Simulation summary

SevenNet-l3i5 (machine-learned potential) run on Li2SbNbO6 (space group P4/m) finished: volume = 12 Å³/atom
Tersoff (force field) run on ordered Ge0.25Si0.75 (space group R3m), +1.5% biaxial strain in the (0001) plane finished: volume = 21 Å³/atom
PET-OMAD-S (machine-learned potential) run on rock-salt titanium(III) nitride, +1.5% biaxial strain in the (001) plane finished: volume = 10 Å³/atom [experiment: unstrained TiN (Fm-3m): volume = 9.51 Å³/atom (diffraction)]
PBE+U run on Cu3Co3WO8 (space group R-3m) finished: volume = 11 Å³/atom
MACE-MPA-0 (machine-learned potential) run on ordered Mg0.5Zn0.5O (space group R-3m), +2.4% uniaxial strain along [0001] finished: volume = 10 Å³/atom
MACE-MPA-0 (machine-learned potential) run on PtCo3Fe4 (space group Cmmm), -2% uniaxial strain along [010] finished: volume = 12 Å³/atom
PBEsol run on fluorite CdF2 (space group Fm-3m) finished: volume = 13 Å³/atom [experiment: volume = 13.03 Å³/atom (diffraction)]
LDA run on thallium monoselenide (TlSe) (space group Fm-3m) finished: volume = 25 Å³/atom [experiment: TlSe (I4/mcm): volume = 28.02 Å³/atom (diffraction)]
MACE-MPA-0 (machine-learned potential) run on Al2Ga3InN6 (space group P-4m2), +3% biaxial strain in the (001) plane finished: volume = 12 Å³/atom
PBE run on ordered Hf0.5Zr0.5GeSe4 (space group C222) finished: volume = 29 Å³/atom
rigid-ion Morse (force field) run on rock-salt zinc monoxide (space group Fm-3m), +0.8% biaxial strain in the (001) plane finished: volume = 9 Å³/atom [experiment: unstrained ZnO (P63mc): volume = 11.90 Å³/atom (298 K, diffraction)]
PBE run on ordered PtGe0.25Si0.75 (space group Pmc2_1) finished: volume = 16 Å³/atom
PBEsol run on Co2Rh (space group C2/m), -3% uniaxial strain along [010] finished: volume = 11 Å³/atom
PET-OMat-S (machine-learned potential) run on roquesite (copper indium disulfide), -1% biaxial strain in the (100) plane finished: volume = 22 Å³/atom [experiment: unstrained CuInS2 (I-42d): volume = 21.04 Å³/atom (diffraction)]
PBE run on ordered Sn1.5Ge1.5N4 (space group R3) finished: volume = 13 Å³/atom
PBEsol run on Pd3Au2CuSn2 (space group Pmm2) finished: volume = 16 Å³/atom
r2SCAN run on GaInS3 (space group C2/m) finished: volume = 21 Å³/atom
optB88-vdW run on AlCu2Ni (space group P2/m), +1.2% biaxial strain in the (010) plane finished: volume = 12 Å³/atom
rigid-ion Morse (force field) run on SrZrO3 (space group Pnma), -2% uniaxial strain along [010] finished: volume = 14 Å³/atom [experiment: unstrained SrZrO3 (Pnma): volume = 13.79 Å³/atom (diffraction)]
PET-OMAD-S (machine-learned potential) run on ordered Zr0.5Ti0.5Si (space group Pmm2) (remark: doubtful) finished: volume = 16 Å³/atom
r2SCAN run on Sn6Cu5Ag (space group P-3m1) finished: volume = 19 Å³/atom
SevenNet-0+D3(BJ) (machine-learned potential) run on magnesium tin nitride (MgSnN2) (space group R3m), +1% uniaxial strain along [0001] finished: volume = 14 Å³/atom
PBEsol run on ordered CdS0.5Se0.5 (space group I2_12_12_1), +2% biaxial strain in the (001) plane finished: volume = 27 Å³/atom
LDA run on Al3Tl3Zr2 (space group P-4m2) finished: volume = 20 Å³/atom
SevenNet-l3i5 (machine-learned potential) run on In4Ga3As7 (space group R3m), R3m order with 43% unlike pairs finished: volume = 27 Å³/atom
LDA run on ordered HfS0.5Se1.5 (space group P3m1) finished: volume = 23 Å³/atom
PBEsol run on ReMoS2Te2 (space group Imm2), +2.4% biaxial strain in the (001) plane finished: volume = 22 Å³/atom
PBEsol run on Al2Cu3Ni2 (space group R3m) finished: volume = 12 Å³/atom
PBEsol run on VMnO3 (space group R3c) finished: volume = 9 Å³/atom
r2SCAN run on La2SSe2 (space group P-6m2), -2.4% biaxial strain in the (10-10) plane finished: volume = 34 Å³/atom
MACE-MPA-0 (machine-learned potential) run on Al2Ti5C3 MAX phase, -3% biaxial strain in the (0001) plane finished: volume = 13 Å³/atom
LDA run on ordered PbS0.5Se0.5 (space group Pmm2), at 1.5 GPa finished: volume = 25 Å³/atom